Computed values

We ran LDA on C3H9ClSi in No. 11 (+5.4% shear strain between [001] and [010]) (remark: doubtful) and found that its hole effective mass m_h* harmonically averaged over directions is 2.198 mₑ.

When NbIrSi in No. 62 (on the lattice of ZrIrSi) is calculated with GGA-PBEsol, the DOS near E_F (about ±0.4 eV) is 0.474 states/eV per atom, the G_VRH is 99.59 GPa, the E_Hill is 253.0 GPa, the Poisson's ratio ν_H in the Hill approximation is 0.270, the polycrystalline longitudinal sound velocity is 5.366 km/s and the S-wave velocity of the polycrystalline material is 3.010 km/s.

We ran HSE06 on SiSe2 in No. 14 (on the lattice of SiS2) and found that its computed band gap E_g is 2.51 eV. Measurements on unstrained SiSe2 (phase not stated) find a band gap of 2.4 eV.

When MoCoNi2Si5 in No. 44 (-1% biaxial strain in the (100) plane) is calculated with r²SCAN, the a is 3.820 angstrom, the b is 3.751 angstrom, the unit-cell parameter c is 16.51 angstrom, the mass per unit volume is 5.794 g cm⁻³, the average nearest-neighbor distance is 2.305 angstrom and the minimum distance from Co to its nearest neighbors is 2.297 angstrom.

We ran HSE12 on Li2NiBr5 in No. 8 (+0.8% biaxial strain in the (010) plane) and found that its computed band gap E_g is 1.09 eV.

We ran vdW-DF-cx on Li2HCl in R-3m (+3% biaxial strain in the (0001) plane, other dimensions held) and found that its computed lowest direct bandgap is 3.997 eV.

We ran r²SCAN on Ni3Au2CuSn2 in No. 6 (+1.2% uniaxial strain along [100]) and found that its distance from copper to the furthest atom in its first coordination sphere is 2.978 angstrom and its average strain perpendicular to the loading direction is -0.472 %.

When WNi5Al4 in No. 123 (-1.5% biaxial strain in the (001) plane) is calculated with PET-MAD-S 1.6 (machine-learned potential), the volume per atom is 11.8 A^3/atom.

When InBr in No. 63 (-4.5% biaxial strain in the (010) plane, other dimensions held) is calculated with LDA (remark: without LO-TO splitting), the highest optical phonon frequency at Γ is 120 cm^-1.

When Mg2ZnO3 in No. 139 is calculated with GGA-PBEsol, the hole effective mass m_h* harmonically averaged over directions is 0.833 mₑ.

When Sn6SiGe3 in Imm2 is calculated with LDA, the DOS near E_F (about ±0.2 eV) is 0.116 states/eV per atom.

When Pt3Pd2In in Fddd (at 10 GPa) is calculated with PBEsol+DMFT, the max. long-lived d moment (PM state) is 0.028 μ_B, the largest unscreened (instantaneous) d-shell local moment is 0.705 μ_B and the quasiparticle mass enhancement is 1.014.

When YbH4As2 in No. 141 is calculated with MACE-MPA-0 (machine-learned potential), the volume per atom is 16.9 A^3/atom.

When Ti5Mo in P-3m1 (on the lattice of V5Mo) is calculated with r²SCAN, the average nearest-neighbor distance is 2.574 angstrom and the avg. 1NN shell distance (Ti site) is 2.751 angstrom.

When MgMnFe2N in No. 123 is calculated with MACE-MPA-0 (machine-learned potential), the bulk modulus is 132 GPa.

When C10H6Se2 in No. 2 (at 1 GPa) is calculated with r²SCAN+D3(BJ), the hole effective mass m_h* harmonically averaged over directions is 1.732 mₑ.

We ran r²SCAN-L on Mg2TaO3 in No. 164 and found that its DOS near E_F (about ±0.2 eV) is 0.147 states/eV per atom.

When KTlCa2Br6 in R3 is calculated with GGA-PBEsol, the median of the optical transition energies is 7.140 eV.

We ran r²SCAN+rVV10 on BaCa3Pt6Cu2 in R3m and found that its DOS near E_F (about ±0.4 eV) is 0.438 states/eV per atom.

We ran SevenNet-l3i5+D3(BJ) (machine-learned potential) on SnCl3F3Si in No. 12 (remark: without LO-TO splitting) and found that its highest optical phonon frequency at Γ is 642 cm^-1.

We ran rVV10 on C6H18Cr2N12 in R-3 (at 1 GPa) and found that its maximum local spin moment is 2.654 μ_B.

We ran HSE06 on Ga4Si3GeO14 in No. 166 and found that its mass per unit volume is 5.574 g cm⁻³, its average nearest-neighbor distance is 1.841 angstrom, its a is 6.309 angstrom, its unit-cell parameter c is 17.11 angstrom and its avg. 1NN shell distance (Ga site) is 2.221 angstrom.

When C2N2Se3 in No. 62 (at 3 GPa) is calculated with rVV10, the volume per atom is 18.5 A^3/atom. Measurements on C2N2Se3 (Pnma) at ambient pressure find a volume of 21.32 Å³/atom (125 K, diffraction).

When Sc6CrIr5 in No. 71 (at 6 GPa) is calculated with MVS, the total magnetic moment per atom is 0.27 μB per atom.

When Y4Ir7Pb6 in No. 229 (-0.5% uniaxial strain along [001]) is calculated with r²SCAN, the DOS near E_F (about ±0.4 eV) is 0.375 states/eV per atom, the strain energy E_s is 0.309 meV atom⁻¹ and the uniaxial stress σ (positive in tension) is -0.981 GPa.

We ran HSE06 on infinite-layer SrCuO2 in P4/mmm (-2.4% biaxial strain in the (100) plane) and found that its computed band gap E_g is 0.00 eV. As measured, unstrained SrCuO2 (phase not stated) has an optical gap of 1.8 eV.

We ran GW (G₀W₀@r²SCAN) on In2Ga3P4As in No. 8 (at 4 GPa) (remark: doubtful: the k-points may have missed a band edge, or a crossing of bands) and found that its computed band gap E_g is 2.00 eV.

We ran vdW-DF on ZnSiO3 in No. 63 and found that its hole effective mass m_h* harmonically averaged over directions is 1.253 mₑ.

We ran r²SCAN on Cs6OSe2 in No. 164 (at 1 GPa) and found that its CBM effective mass is 0.43 mₑ.

When In4Al3NAs6 in No. 160 (+4.5% biaxial strain in the (0001) plane, other dimensions held) is calculated with GAM, the strain energy E_s is 36.20 meV atom⁻¹ and the mean in-plane stress σ_∥ (positive = tensile) is 4.566 GPa.

When Mg3HfCo8 in No. 156 is calculated with GGA-PBEsol, the DOS near E_F (about ±0.4 eV) is 1.143 states/eV per atom, the spin polarization ratio near the Fermi energy is -42.84 % and the maximum local spin moment is 1.296 μ_B.

We ran HSE06 on In2Ga3Al2P7 in No. 160 and found that its volume per atom is 21.8 A^3/atom.